Computed values

According to DFT-PBEsol, rhombohedral TiVMoC2 (space group R3m) has a computed energy gap of 0.0 eV.

Experiment gives Ga (Cmce) at ambient pressure a highest zone-centre phonon of 246 cm⁻¹ (Raman scattering). At the DFT-PBEsol level, orthorhombic gallium (space group Cmce) (P = 5 GPa) (remark: without LO-TO splitting) shows a highest optical phonon frequency at Γ of 264 1/cm.

Experimentally, PtS (P42/mmc) at ambient pressure has a volume of 18.36 Å³/atom (diffraction). At the GFN1-xTB (tight binding) level, cooperite (platinum(II) sulfide) (P = 2.5 GPa) (remark: doubtful: it relaxed to a cell whose proportions differ from the given one's by over 8%) shows a V/N of 18 Å³ per atom.

At the TPSS level, cubic Li4Br3Cl (space group Pm-3m) shows a computed energy gap of 5.6 eV.

According to PBEsol on HSE06 bands + SOC, rhombohedral InGaN2 (space group R3m) has a μh,ab (300 K) of 111.2 cm²/Vs, a hole mobility along the c axis at 300 K of 34.17 cm²/Vs, a 300 K mobility of holes in the loading direction of 34.17 cm²/Vs and a μp (⊥ stress, avg., 300 K) of 111.2 cm²/Vs.

Measurements on LiCoO2 (R-3m) find a volume of 8.06 Å³/atom (diffraction). According to DFT-PBEsol, layered lithium cobalt oxide has a V/N of 8 Å³ per atom.

At the DFT-PBEsol level, tetragonal InGa2AlP4 (space group P-4m2) shows a computed direct gap Eg,dir of 1.343 eV.

At the DFT-PBE level, D022 vanadium trialuminide (space group I4/mmm) (-0.8% strain applied along the [110] axis) (remark: without LO-TO splitting) shows a highest optical phonon frequency at Γ of 393 1/cm.

Experimentally, AlN (P63mc) has a band gap of 6.2 eV (2H, 300 K). According to DFT-PBE, wurtzite aluminum nitride (space group P63mc) has a computed direct gap Eg,dir of 4.003 eV.

According to PET-OMAD-S (machine-learned potential), K2AgP (space group Cmcm) has a polycrystalline shear modulus in the Voigt-Reuss-Hill approximation of 13.30 GPa, an isotropic Young's modulus in the Voigt–Reuss–Hill (VRH) scheme of 33.57 GPa, a ν (Hill average) of 0.262, a speed of sound (longitudinal, polycrystalline) of 3.533 km/s, an aggregate shear-wave velocity VS of 2.006 km/s and an elastic-constant Debye temperature TD of 220.6 K.

At the DFT-r2SCAN level, B19 MoPt (biaxially strained by +1.5% in the (010) plane) shows a computed energy gap of 0.0 eV.

Measurements on unstrained CuAlO2 (delafossite, R-3m) find a thermal conductivity of 3.5 W/(m K) (298 K, bulk material) and a thermal conductivity of 3.5 W/(m K) (298 K). At the DFT-PBEsol level, 3R-copper aluminum oxide (biaxially strained by +1% in the (0001) plane) shows a wavenumber of the lowest-lying optical phonon at the Brillouin zone centre (negative if imaginary) of 154.6 1/cm, a directionally averaged lattice thermal conductivity κL at 300 K of 52.65 W/(m·K), an in-plane (⊥ c) lattice thermal conductivity at 300 K of 46.06 W/(m·K) and an isotopically pure lattice thermal conductivity κ_pure at 300 K, averaged over x, y and z of 53.41 W/(m·K).